Simulation summary

| compound | symmetry | case | method | remark | result | experiment |
|---|---|---|---|---|---|---|
| InTeI | C2/m | neutral In_Te center, 36-atom supercell | rVV10 | doubtful | calculated widest gap near the Fermi level 0.236 eV | - |
| In4Al3P3As4 | Cm | Sn_In center (site 3 of 4), substitution level 1/12 | r2SCAN+rVV10 | - | calculated widest gap near the Fermi level 0.551 eV; calculated gap between filled and empty levels 0.000 eV | - |
| Sr3GeSe4 | Pmn21 | - | MN15 | - | calculated widest gap near the Fermi level 3.994 eV; calculated gap between filled and empty levels 3.994 eV | - |
| zircon-type yttrium vanadate | - | - | BEEF-vdW | - | calculated widest gap near the Fermi level 2.985 eV; calculated gap between filled and empty levels 2.985 eV | band gap = 3.5 eV |
| Y3O4Cl | Cmcm | N_O center (site 1 of 3), substitution level 1/16 | hybrid DFT (HSE06) | - | calculated widest gap near the Fermi level 2.710 eV; calculated gap between filled and empty levels 2.710 eV; net spin moment of the cell 1 μB; largest spin moment on one atom 0.733 μB | - |
| MgCd3S2Se2 | Amm2 | - | DD-r2SCANH | - | calculated widest gap near the Fermi level 2.662 eV; calculated gap between filled and empty levels 2.662 eV | - |
| β-lithium orthophosphate | Pmn21 | - | DD-r2SCANH | - | calculated widest gap near the Fermi level 10.48 eV; calculated gap between filled and empty levels 10.48 eV | Li3PO4 (Pnma): optical gap = 8.37 eV (single crystal, 78 K, optical absorption edge at K = 100 cm-1) |
| magnesium cadmium mercury telluride (Mg3Cd2HgTe6) | Cm | neutral Va_Cd center (site 1 of 2), 36-atom supercell | hybrid DFT (HSE06) | - | calculated widest gap near the Fermi level 1.740 eV; calculated gap between filled and empty levels 0.000 eV | - |
| Co2B2O5 | P-1 | F substituting for O (site 5 of 5), 1 in 20 | hybrid DFT (HSE06) | - | calculated widest gap near the Fermi level 2.109 eV; calculated gap between filled and empty levels 2.109 eV; net spin moment of the cell 23 μB; largest spin moment on one atom 2.703 μB | - |
| CdZn5SSe5 | Cm | neutral Va_Zn center (site 5 of 5), 36-atom supercell | DD-r2SCANH | - | calculated widest gap near the Fermi level 2.042 eV | - |
| HfTiSi2O8 | C222 | neutral Hf vacancy, 48-atom cell | DFT (r2SCAN) | - | calculated widest gap near the Fermi level 1.721 eV; calculated gap between filled and empty levels 0.124 eV | - |
| lithium fluoride | I4/mmm | O_F center, 6.25% O-doped, under -1.6% (001) epitaxial strain | HSE06@PBE | - | calculated widest gap near the Fermi level 6.405 eV; calculated gap between filled and empty levels 3.535 eV; net spin moment of the cell 1 μB; largest spin moment on one atom 0.483 μB | undoped LiF (Fm-3m): band gap = 13.6 eV (direct, at zone centre) |
| skippenite (Bi2Se2Te) | R-3m | P_Te center, substitution level 1/7 | rVV10 | - | calculated widest gap near the Fermi level 0.473 eV; calculated gap between filled and empty levels 0.000 eV | undoped Bi2Se2Te (alloy, R-3m): band gap = 0.25 eV (ARPES at 10-80 K) |
| copper germanium sulphide | Fdd2 | - | GW (G₀W₀@r2SCAN) | - | calculated widest gap near the Fermi level 0.548 eV; calculated gap between filled and empty levels 0.548 eV | Cu2GeS3 (Cc): band gap = 1.59 eV (exciton photoluminescence) |
| Ti3SiO8 | Cm | neutral O vacancy (site 5 of 8), 36-atom cell | hybrid DFT (HSE06) | - | calculated widest gap near the Fermi level 2.462 eV; calculated gap between filled and empty levels 1.965 eV | - |
| CsAlSe2 | Ama2 | Cd substituting for Al, 1 in 8 | hybrid DFT (HSE06) | doubtful: the run may have ended in a false, metastable or unconverged electronic or spin state | calculated widest gap near the Fermi level 3.064 eV; largest spin moment on one atom 0.223 μB | - |